CoPt2Cu2 (R3m)
functional: WC
remark: doubtful: it includes the strain energy of another functional's geometry
E_form: 0.0 eV/atom

GaBAsSb (R3m), on the lattice of GaBPSb
functional: rev-vdW-DF2
density of electronic states g(E) within roughly 0.2 eV on either side of the Fermi level: 0.406 states/eV per atom

Zr4Cr3N7 (C2/m)
functional: GGA-PBEsol
net spin moment: 0.5 μB/atom

Al5Co2MnPtCu (Pm)
functional: GGA-PBEsol
density: 7.609 g/cm³
average distance from each atom to its closest neighbor: 2.481 Å
a-axis lattice constant: 6.484 Å
lattice parameter b: 2.873 Å
unit cell dimension c: 6.638 Å
angle between the a and c axes of the conventional cell: 91.70 °

InAlAsSb (R3m)
functional: PBE+D3
E_form: -0.2 eV/atom

kagome LuMn6Sn6
functional: GGA-PBE
a-axis lattice constant: 5.430 Å
unit cell dimension c: 8.942 Å
density: 8.850 g/cm³
average distance from each atom to its closest neighbor: 2.755 Å
shortest bond length from Lu to its first coordination sphere: 2.970 Å
maximum first-shell Lu–neighbour separation r_max: 3.505 Å
experimental value: a = 5.508, c = 8.989 Å (powder X-ray diffraction)

SiC (C2/c)
functional: GGA-PBEsol
remark: doubtful: the cells may differ in a second way, such as a distortion that only some of them made, so their differences needn't come from the stated change
density of electronic states g(E) within roughly 0.2 eV on either side of the Fermi level: 0.104 states/eV per atom

InAlPAs (P3m1), -0.5% biaxial strain in the (0001) plane
functional: GFN1-xTB (tight binding)
lowest zone-center optical phonon frequency (negative if imaginary): 15.14 cm-1

ZrSnS2Se2, 2D sheet
functional: HSE
remark: doubtful
electron affinity: 6.2 eV

InGaTe2, sheet
functional: MACE-MPA-0+D3(BJ) (machine-learned potential)
average in-plane Young's modulus of the sheet: 45.01 N/m

NbSi6C5Ge2 (R3m)
functional: PET-OMAD-S (machine-learned potential)
volume per atom: 13 Å³/atom

ordered WSe1.5Te0.5, 2D sheet, +1% biaxial strain in its plane
functional: HSE
calculated direct gap Eg,dir: 1.778 eV

rutile GeO2 (P42/mnm), +1% biaxial strain in the (001) plane
functional: GGA-PBE
calculated direct gap Eg,dir: 1.138 eV
experimental value: unstrained GeO2 (rutile, P42/mnm): band gap = 4.68 eV (10 K, optical absorption)

LiScZn4Ge4 (P4mm), on the lattice of LiLaZn4Ge4
functional: r²SCAN
density of electronic states g(E) within roughly 0.2 eV on either side of the Fermi level: 0.222 states/eV per atom

ordered Cd0.4Zn0.6O (R3m), +3% biaxial strain in the (10-10) plane
functional: CHGNet 0.3.0+D3(BJ) (machine-learned potential)
volume per atom: 14 Å³/atom

TiTaO4 (P-4m2)
functional: GGA-PBEsol
density of electronic states g(E) within roughly 0.2 eV on either side of the Fermi level: 0.744 states/eV per atom
DOS spin polarization near EF: 84.00 %
maximum spin magnetic moment on a single atom: 0.603 μ_B

ordered Ni2In1.5Al1.5 (P2/m), +1.2% uniaxial strain along [100]
functional: PW91
density of electronic states g(E) within roughly 0.2 eV on either side of the Fermi level: 0.310 states/eV per atom

ordered CsCl0.6Br0.4 (Cmmm)
functional: GGA-PBE
me*: 0.33 mₑ

ZnO (P4_2/mnm)
functional: WC
B0: 135 GPa
experimental value: ZnO (hexagonal, P63mc): bulk modulus = 143.5 GPa (single crystal, 293 K, Reuss value from single-crystal elastic constants)

ordered Hf0.25Zr0.25Ti0.5O2 (I-4m2)
functional: GGA-PBEsol
a-axis lattice constant: 6.764 Å
unit cell dimension c: 6.341 Å
density: 5.650 g/cm³
average distance from each atom to its closest neighbor: 1.848 Å

PbSnTe2 (R-3m)
functional: GGA-PBE
volume per atom: 34 Å³/atom

CeOS (F-43m)
functional: GGA-PBE
orientationally averaged effective hole mass (harmonic average): 1.257 mₑ

ordered YIn0.5Ga0.5O3 (R3), +4.5% shear strain between [1-100] and [0001]
functional: GGA-PBEsol
E(ε) − E(0): 4.967 meV atom⁻¹
shear stress component: 2.711 GPa

MoVSeTe3 (P3m1)
functional: rev-vdW-DF2
E_form: -0.4 eV/atom